PET-OMAD-S (machine-learned potential) predicts that rock-salt indium mononitride (remark: without LO-TO splitting) has a maximum zone-center phonon frequency (no LO-TO splitting) of 296 cm-1. In experiments on InN (F-43m), the highest zone-centre phonon is 457 cm⁻¹ (film, Raman scattering).

PBEsol gives TaSc₂Ru₃ (P4/mmm, no. 123) an average DOS within approximately ±0.2 eV of the Fermi level of 0.298 states/eV per atom, a Voigt–Reuss–Hill shear modulus of 92.80 GPa, a VRH-averaged elastic modulus E of 239.3 GPa, an elastic stiffness coefficient c11 of 369.8 GPa, an elastic stiffness coefficient c12 of 116.7 GPa and an elastic stiffness coefficient c13 of 101.0 GPa.

r2SCAN+rVV10 gives SiSe2 (Pa-3) a calculated band gap of 0.00 eV. Experimentally, SiSe2 (phase not stated) has a band gap of 2.4 eV.

PET-OMAD-S (machine-learned potential) gives NaLi₂SeCl (I4mm, no. 107) (remark: without LO-TO splitting) a maximum zone-center phonon frequency (no LO-TO splitting) of 410 cm-1.